Calculated properties

At the PBEsol level, the (100) ordered Mg0.2Zn0.8S surface (space group I-4) (12.8 Å film) shows an electron affinity of 4.4 eV.
According to rev-vdW-DF2, a sheet of Hf2TiS3Se3 (space group Cm) (2 layers) has an electron affinity of 5.6 eV.
According to WC, the (100) surface of Ga2AlAsSb2 (space group Imm2) (8.6 Å film) has an electron affinity of 4.1 eV.
According to PBE, the (11-20) SnGe2SeTe2 surface (space group P3m1) (4.2 Å film) has an electron affinity of 3.7 eV.
According to PBE, the (100) cotunnite-type CaH2 surface (space group Pnma) (5.9 Å film) has an electron affinity of 2.3 eV.
According to PBE+rVV10L, a sheet of Sb2Se3 (space group Pnma) (2 layers) has an electron affinity of 4.3 eV. Experiment gives Sb2Se3 (Pnma) an electron affinity of 4.15 eV.
According to PW91, the (11-20) ordered Sn0.5Ge0.5 surface (space group P63mc) (8.6 Å film, hydrogen-capped) has an electron affinity of 3.9 eV.
According to PBEsol, the (11-20) surface of CdHgS2 (space group R3m) (8.3 Å film) has an electron affinity of 4.6 eV.
According to PBE, the (100) InGa2P2As surface (space group Imm2) (4.0 Å film) has an electron affinity of 3.6 eV.
At the PBE level, the (11-20) surface of CuPt-ordered Ga2PAs (space group R3m) (8.0 Å film) shows an electron affinity of 4.0 eV.
According to r²SCAN+D3(BJ)-ATM, the (010) surface of GeSiO4 (space group P21/c) (4.4 Å film) has an electron affinity of 5.1 eV.
At the PW91 level, the (100) surface of alpha-CdSO4 (space group Pmn21) (13.2 Å film) shows an electron affinity of 4.9 eV.
According to HSE03, the (10-11) Te-I surface (9.5 Å film) (remark: doubtful: the step to a band edge, which was taken from another method's bands, may not hold here) has an electron affinity of 4.4 eV. Experimentally, Te (P3121) has an electron affinity of 4.6 eV.
At the PBE+D3(BJ) level, an ultrathin sheet of PtAsBr (space group P3m1) (2 layers) (remark: doubtful) shows an electron affinity of 4.9 eV.
According to PBE, the (100) ordered AlAs0.5Sb0.5 surface (space group P-4m2) (14.8 Å film) has an electron affinity of 4.3 eV.
At the PBE level, the (11-20) ordered Cd0.5Zn0.5Se surface (space group P3m1) (6.3 Å film) shows an electron affinity of 4.0 eV.
At the PBE+D3(BJ) level, an ultrathin sheet of Sb4S3SeTe2 (space group Pm) (2 layers) (remark: doubtful) shows an electron affinity of 4.5 eV.
According to PBEsol, the (0001) surface of β-Ge3N4 (space group P63/m) (4.6 Å film) has an electron affinity of 5.7 eV.
At the PBE0@PBE level, the (001) rutile SnO2 surface (space group P42/mnm) (6.4 Å film) shows an electron affinity of 5.6 eV. When SnO2 (P42/mnm) is measured, the electron affinity is 4.8 eV.
At the LDA level, the (100) Si2CGe surface (space group Pmn21) (6.7 Å film) shows an electron affinity of 4.7 eV.
According to revPBE+D3, an ultrathin sheet of ordered InSe0.75S0.25 (space group C2/m) (2 layers) has an electron affinity of 4.1 eV.
At the r2SCAN level, the (11-20) TiSi3C4 surface (space group P3m1) (6.3 Å film) shows an electron affinity of 3.7 eV.
According to PBEsol, the (010) surface of HfZrO4 (space group P21/m) (3.6 Å film) has an electron affinity of 2.6 eV.
According to r2SCAN, the (001) B1 AlN surface (10.1 Å film) has an electron affinity of 1.1 eV. In experiments on AlN (phase not stated), the electron affinity is 1.9 eV (clean surface, approximate).
According to PBE, a (110) slab of calcium oxide CaO (10.2 Å film) has an electron affinity of 1.4 eV. In the lab, CaO (Fm-3m) shows an electron affinity of 0.8 eV (approximate).
At the HSEsol level, an ultrathin sheet of NaBiAsBr (space group R3m) (1 layer) (remark: doubtful) shows an electron affinity of 3.7 eV.
According to HSE06@PBE, the (11-20) surface of Zn2SSe (space group R3m) (5.8 Å film) has an electron affinity of 3.4 eV.
At the PBEsol level, the (11-20) GeSi2 surface (space group P3m1) (5.8 Å film, hydrogen-capped) shows an electron affinity of 3.3 eV.
At the PBEsol level, the (010) ordered Cd0.75Zn0.25Te surface (space group Cm) (9.0 Å film) shows an electron affinity of 3.6 eV.
At the PBE+D3 level, the (100) ordered Mg0.5Zn0.5O surface (space group Pmn21) (9.9 Å film) shows an electron affinity of 3.8 eV.
At the rev-vdW-DF2 level, an ultrathin sheet of orthorhombic GeS (space group Pnma) (3 layers) shows an electron affinity of 3.8 eV. In experiments on GeS (Pnma), the electron affinity is 4.11 eV (photoemission ionisation energy minus band gap).
According to RPBE, the (10-10) surface of wurtzite InAs (space group P63mc) (7.5 Å film) has an electron affinity of 4.0 eV. When InAs (zinc blende, F-43m) is measured, the electron affinity is 5.06 eV (single crystal).